According to PBE, thortveitite (Sc2Si2O7) has a ΔE_f of -3.17 eV/atom. At the PBE level, the (11-20) 3R-CuInO2 surface (8.4 Å film) shows an electron affinity (EA) of 4.37 eV. At the PBE level, O substituting for N (next to 2 Ru and 4 V) in VRuN (I-4m2) (1 in 10) shows a substitution energy of -1.42 eV. According to LDA, Ta3Pb (Pm-3n) (remark: doubtful) has an average DOS within approximately ±0.4 eV of the Fermi level of 0.891 states/eV per atom. According to PBE, orthorhombic MgSiN2 has a lattice parameter a of 5.321 angstrom, a unit cell dimension b of 6.506 angstrom, a length of lattice vector c of 5.038 angstrom, a density of 3.063 g/cc, an average nearest-neighbor distance ⟨d_NN⟩ of 1.840 angstrom and a minimum atomic pair distance r_min of 1.752 angstrom. When it is measured, a = 5.272, b = 6.473, c = 4.986 Å (300 K, time-of-flight neutron powder diffraction, on the paper's own axes) and the density is 3.12 g/cm³ (X-ray density, X-ray powder diffraction). At the PBEsol level, the (11-20) surface of TaMoCN (P-6m2) (5.8 Å film) shows a surface energy γ of 2.84 J/m2. At the PET-MAD-S 1.6 (machine-learned potential) level, In3GaN4 (P-43m) shows a G_H of 64.88 GPa, a VRH-averaged elastic modulus E of 170.0 GPa, a mixing enthalpy with respect to F-43m GaN and F-43m InN of 31.16 meV atom⁻¹, a Hill-averaged Poisson ratio of 0.310, an empirically predicted hardness H_V of 9.797 GPa and a polycrystalline P-wave velocity of 5.906 km s⁻¹. According to LDA, Ga2BiSb (P4mm) has a mean atomic volume of 25.0 Å3/atom.